La4NiTi2N7 (I4mm) was studied in DFT (r2SCAN), where its shear modulus equals 43 GPa and its Young's modulus equals 118 GPa.
rhombohedral Sn₂Ba (#166) was studied in DFT (r2SCAN), where its net moment equals 0.00 μB per atom.
tetragonal AgNa₂SiO₄ (#129) was studied in hybrid DFT (HSE06), where its energy of formation equals -1.68 eV per atom.
Within DFT (r2SCAN), Li2Y2FeS5 (P21/m) is found to have a calculated band gap of 0.51 eV.
cubic PbHgPd₂(110) (#225) was studied in r²SCAN+rVV10, where its work function equals 4.50 eV.
orthorhombic CoIBr (#24) was studied in r²SCAN+U, where its largest atomic moment equals 2.57 μB, its magnetisation equals 0.00 T and its lead of parallel spins over the best other order equals -26 meV per magnetic atom.
Within diffusion Monte Carlo on cohesion (with LDA's fixed nodes, against r²SCAN+rVV10), Ca2NI (R-3m) is found to have a correction by diffusion Monte Carlo to the cohesive energy of -0.25 eV per atom.
monoclinic ZrCrCoO₅ (#9) was studied in r²SCAN+U, where its density equals 5.34 g/cm³ and its energy above competing phases equals 147 meV/atom.
Within r²SCAN+rVV10, triclinic Cu₃BiO₄ (#2) is found to have a largest atomic moment of 0.59 μB, a magnetisation of 0.06 T and a lead of parallel spins over the best other order of -31 meV per magnetic atom.
Within DFT (r2SCAN), tetragonal Sc₂SrO₂ (#123) (remark: the magnetic order is undecided) is found to have a largest atomic moment of 0.10 μB, a magnetisation of 0.00 T, a size of the spin polarisation at Fermi level of 0.00 % and a lead of parallel spins over the best other order of 0.0 meV per magnetic atom.
Within DFT (r2SCAN), triclinic NbLi₄O₅ (#2) is found to have an energy of formation of -2.32 eV per atom.
Within r²SCAN+rVV10, orthorhombic SnTi₂O₅ (#61) is found to have a net moment of 0.00 μB per atom.
triclinic MoCoF₇ (#1) was studied in r²SCAN+U+rVV10 (remark: the magnetic order is undecided), where its largest atomic moment equals 2.65 μB, its magnetisation equals 0.00 T and its lead of parallel spins over the best other order equals -9 meV per magnetic atom.
BaMnNi2AlAs2 (I4/mmm) was studied in DFT (r2SCAN), where its calculated band gap equals 0.00 eV.
Within DFT (r2SCAN), orthorhombic Ni₄Co₂Sr₃P₆ (#71) is found to have a density of 5.30 g/cm³, an energy above competing phases of 10 meV/atom, a cohesive energy of 4.44 eV/atom and a states at Fermi level of 0.60 per eV per atom.
triclinic Ga₃La₅Ba (#2) was studied in DFT (r2SCAN), where its volume equals 33.9 Å³ per atom.
trigonal In₄FeSi₅ (#156) was studied in DFT (r2SCAN), where its volume equals 21.1 Å³ per atom.
pyrite-type germanium dioxide was studied in DFT (r2SCAN), where its electronic permittivity by r2SCAN equals 4.87. When GeO2 (P42/mnm) is measured, the electronic permittivity is 4.1 (in the basal plane).
Within DFT (r2SCAN), monoclinic WGa₂N₄ (#9) is found to have a volume of 13.9 Å³ per atom.
orthorhombic ordered Hg₀.₅Zn₀.₅As₂ (#22) was studied in r²SCAN+rVV10, where its energy of formation equals -0.04 eV per atom.
LaAl3C3 (P63/mmc) was studied in DFT (r2SCAN), where its net moment equals 0.00 μB per atom.
tetragonal Co₃Si₅ (#118) was studied in r²SCAN+DMFT at 600 K with a fixed double counting, paramagnetic, where its paramagnet's gap by DMFT equals 0.0 eV, its mass enhancement by DMFT equals 1.20, its electronic heat capacity coefficient γ by DMFT, per formula unit equals 12.8 mJ/(mol K²), its largest instantaneous local moment along one axis by DMFT equals 1.30 μB and its paramagnet's largest lasting local moment along one axis by DMFT equals 0.11 μB.
α-GeSe (Pnma) was studied in hybrid DFT (HSE06), where its calculated band gap equals 1.10 eV. When GeSe (Pnma) is measured, the band gap is 1.16 eV (orthorhombic).
LiSr3RuO6 (R-3c) was studied in DFT (r2SCAN), where its volume equals 13.5 Å³ per atom.
Within r²SCANh, triclinic AuCdS₂ (#2) is found to have an energy of formation of -0.39 eV per atom.
Within r²SCAN+U, InTi2RuO5 (Pmma) is found to have a volume of 13.3 Å³ per atom.
rhombohedral NiCo₃Mn₃Hf (#166) was studied in OFR2, where its calculated band gap equals 0.00 eV.
trigonal Au₂Cr₂C (#164) (double counting: fixed, bands: r2scan, kelvin: 600) was studied in r²SCAN+DMFT at 600 K with a fixed double counting, paramagnetic, where its paramagnet's gap by DMFT equals 0.0 eV, its paramagnet's largest lasting local moment along one axis by DMFT equals 0.89 μB and its largest instantaneous local moment along one axis by DMFT equals 2.20 μB.
Within r²SCAN+rVV10, monoclinic FeNaSe₂ (#15) is found to have a largest atomic moment of 3.48 μB, a magnetisation of 0.00 T and a lead of parallel spins over the best other order of -355 meV per magnetic atom.
rhombohedral ReYNSeF₂ (#166) was studied in r²SCAN+rVV10, where its energy of formation equals -2.29 eV per atom.
tetragonal SnMg₄B₂ (#139) was studied in DFT (r2SCAN), where its energy of formation equals 0.18 eV per atom.
Co2CuAl3 (P-3m1) was studied in DFT (r2SCAN), where its volume equals 12.0 Å³ per atom.